orthorhombic Cd<sub>8</sub>SeTe<sub>7</sub> [Pmm2] by LDA (remark: doubtful: it includes the strain energy of another functional's geometry) → formation energy per atom -0.4 eV/atom
monoclinic ZrCdSi<sub>2</sub>O<sub>7</sub> [C2], -4.5% uniaxial strain along [100], other dimensions held by PBEsol → calculated lowest direct bandgap 3.953 eV
W3TiS8 [P-6m2] by LDA → density of states within about 0.4 eV of the Fermi energy 0.152 states/eV per atom
Ti5Cu6Al [Immm], +1.6% biaxial strain in the (010) plane by CHGNet 0.3.0 (machine-learned potential) → ΔE vs. the undeformed cell 0.594 meV per atom, half-trace of the in-plane stress tensor (compression negative) 0.355 GPa
cubic YB<sub>6</sub> [Pm-3m], -2% biaxial strain in the (110) plane by PBEsol → mean atomic volume 9 Å³/atom
orthorhombic Ag<sub>2</sub>GeS<sub>2</sub>Te [Imm2], +1.5% shear strain between [001] and [100] by PET-MAD-S 1.6 (machine-learned potential) → ΔE vs. the undeformed cell 0.367 meV per atom, shearing stress 0.278 GPa
monoclinic In<sub>8</sub>P<sub>3</sub>Sb<sub>5</sub> [Cm], Cm order with 46% unlike pairs by PET-OMat-S (machine-learned potential) → energy per atom referenced to the Cm-ordered phase with 54% unlike pairs 13.75 meV per atom
tetragonal Ir<sub>4</sub>MnLu<sub>2</sub>As<sub>3</sub> [P-4m2], on the lattice of La2MnIr4As3 by MGGAC → calculated E<sub>g</sub> 0.0 eV
tetragonal ScSi<sub>2</sub> [I4<sub>1</sub>/amd] by PET-MAD-S 1.6 (machine-learned potential) → mean atomic volume 17 Å³/atom [experiment: ScSi2 (P6/mmm): volume 14.97 Å³/atom (diffraction)]
tetragonal PbPd<sub>5</sub>Sb [P4/mmm] by PBEsol → density of states within about 0.2 eV of the Fermi energy 0.425 states/eV per atom
M-carbon (C) by PBEsol → softest optical mode frequency at q = 0 (negative if unstable) 474.4 cm^-1
monoclinic Ni<sub>3</sub>PdTi<sub>2</sub>HfAs<sub>4</sub> [Pm] by r2SCAN → Θ<sub>D</sub> (elastic) 374.8 K